Calculated properties

| formula | space group | system | theory | calculated band gap E_g [eV] | measured |
|---|---|---|---|---|---|
| tetragonal ordered LaSb0.8P0.2 | I4/m, #87 | - | r2SCAN+rVV10 | 0.00 | - |
| NiAl3O4(OH)4 | Pmn21 | - | r2SCAN+U | 0.68 | - |
| orthorhombic SrPtAs2O5 | Pnma, #62 | - | DFT-r2SCAN | 3.12 | - |
| tetragonal ScIn3S6 | I41/amd, #141 | - | r2SCAN+rVV10 | 1.26 | - |
| 1T'''-molybdenum(IV) sulfide | - | - | evGW0 | 1.05 | - |
| cubic titanium arsenide (TiAs) | Fm-3m, #225 | - | r2SCAN+rVV10 | 0.00 | TiAs (P63/mmc): band gap = 0 eV (metallic, no gap) |
| tetragonal silver iron sulfide (AgFeS2) | I-42d, #122 | - | DFT-r2SCAN | 0.77 | AgFeS2 (I-42d): band gap = 0.88 eV (nanostructure, optical measurements on nanowire ensembles) |
| monoclinic Mg4TaN4 | C2, #5 | - | DFT-r2SCAN | 0.00 | - |
| Ba2O(O2) | C2/m | - | DFT-r2SCAN | 2.34 | - |
| tetragonal Li2BeO2 | P42/nmc, #137 | - | DFT-HSE06 | 7.20 | - |
| monoclinic BaSiAs2S6 | C2, #5 | no spin | DFT-r2SCAN | 2.20 | - |
| hexagonal Ni12Ga7GeAs4 | P-6m2, #187 | - | DFT-r2SCAN | 0.00 | - |